Computed values

Task: estimate the GGA-PBE result for Pt5InAl [P4/mmm].
Answer: electronic DOS in a window of about ±0.2 eV centered on the Fermi energy 0.650 states/eV per atom, Voigt–Reuss–Hill shear modulus 55.90 GPa, Hill Young's modulus EH 152.0 GPa, elastic constant C11 240.1 GPa, elastic constant C12 162.8 GPa and elastic constant C13 150.3 GPa

Q: What does DFT-LDA give for HfSnO4 [No. 65]?
A: The volume per atom is 12.0 Å³/atom.

Q: What does GGA-PBE give for Mg3ZnO4 [Pm-3m] (+0.8% biaxial strain in the (001) plane)?
A: The static dielectric constant is 14.5.

Q: What does GW (G₀W₀@PBE) give for zinc-blende SiC?
A: The calculated minimum direct band gap is 5.630 eV.
When it is measured, the smallest direct gap is 6.0 eV (3C, 298 K).

Task: estimate the MACE-MPA-0 (machine-learned potential) result for Al8P7N [No. 160].
Answer: elastic constant C44 36.97 GPa, ν_VRH 0.338, theoretical Vickers hardness (Hv, empirical model) 5.357 GPa, aggregate compressional wave velocity VP 7.793 km/s, transverse elastic wave velocity in the polycrystal 3.856 km/s and θD from elastic constants 479.3 K

Task: estimate the mBJ result for Al2BiLuO6 [No. 146] ((0001)-plane biaxial strain: -2.4%).
Answer: conduction-band effective mass 0.51 m₀

Task: estimate the GGA-PBEsol result for bcc Fe [Im-3m].
Answer: volume per atom 10.8 Å³/atom
When it is measured, the volume is 11.77 Å³/atom (300 K, diffraction).

Task: estimate the GGA-PBEsol result for Sn3AgAu [No. 5] (+4.5% strain applied along the [100] axis).
Answer: volume per atom 23.1 Å³/atom

Task: estimate the vdW-DF-C09 result for WO2 [P21/c].
Answer: volume per atom 9.9 Å³/atom
When it is measured, the volume is 11.09 Å³/atom (diffraction).

Task: estimate the WC result for a sheet of Hf2SnS6.
Answer: conduction-band effective mass 0.44 m₀

Q: What does GGA-PBE give for a 2D sheet of HfSnS4?
A: The conduction band minimum below the vacuum level is 6.19 eV.

Task: estimate the GW (G₀W₀@PBE) result for Ge2Si [I-4m2] (+2% biaxial strain in the (001) plane).
Answer: calculated minimum direct band gap 0.621 eV

Q: What does GGA-PBEsol give for In2Au3Sb [No. 12]?
A: The heat of formation is -0.04 eV/atom.

Q: What does r²SCAN give for Ti2TaBa3O9 [No. 123] (sheared by +2.25% between the [100] and [001] axes)?
A: The strain-induced change in total energy is 2.337 meV/atom and the shear stress is 2.530 GPa.

Q: What does PET-MAD-S 1.6 (machine-learned potential) give for CuO [No. 194]?
A: The volume per atom is 12.3 Å³/atom.
In the lab, CuO (C2/c) shows a volume of 10.13 Å³/atom (diffraction).

Q: What does GGA-PBE give for face-centered cubic Pd?
A: The bulk modulus B0 is 170 GPa.
Experimentally, it has a bulk modulus of 189 GPa (fcc).

Q: What does SevenNet-0 (machine-learned potential) give for IrNi3Si8 [Cmmm] (remark: without LO-TO splitting)?
A: The highest phonon wavenumber at q = 0 (without LO–TO splitting) is 334 cm-1.

Task: estimate the PBE+D3(BJ) result for ordered MoS1.25Se0.75 [No. 156] ((0001)-plane biaxial strain: +1.2%).
Answer: lattice constant a 3.234 Å, unit-cell edge length c 24.54 Å, density ρ 5.836 g/cm³, mean NN distance 2.441 Å, minimum first-shell coordination distance d_min of Se 2.526 Å and d_max from Se to its first coordination shell 2.527 Å

Q: What does GGA-PBEsol give for Al2InGaO6 [P-3m1]?
A: The volume per atom is 10.3 Å³/atom.

Q: What does PET-OMat-S (machine-learned potential) give for MoNb2Si6 [No. 71]?
A: The volume per atom is 14.4 Å³/atom.

Q: What does GW (G₀W₀@LDA) give for rhombohedral TiBaO3 (+1.6% [0001] uniaxial strain, lateral dimensions fixed)?
A: The calculated minimum direct band gap is 4.550 eV.
Experimentally, unstrained TiBaO3 (tetragonal, P4mm) has a smallest direct gap of 3.13 eV (single crystal, 298 K, from k^2 extrapolation, optical absorption edge).

Task: estimate the PET-OMAD-S+D3(BJ) (machine-learned potential) result for Ag2CO3 [No. 194].
Answer: volume per atom 12.9 Å³/atom
Experiment gives Ag2CO3 (P21/m) a volume of 12.57 Å³/atom (diffraction).

Task: estimate the GGA-PBEsol result for NiAg2In [P3m1] (at 6 GPa).
Answer: lattice constant a 2.904 Å, unit-cell edge length c 8.571 Å, density ρ 10.33 g/cm³, mean NN distance 2.645 Å, minimum first-shell coordination distance d_min of Ag 2.610 Å and d_max from Ag to its first coordination shell 2.904 Å

Task: estimate the PET-MAD-S 1.6 (machine-learned potential) result for ordered AlP0.75As0.25 [No. 160] (sheared by +1.5% between the [0001] and [11-20] axes).
Answer: strain-induced change in total energy 0.546 meV/atom and shear stress 0.578 GPa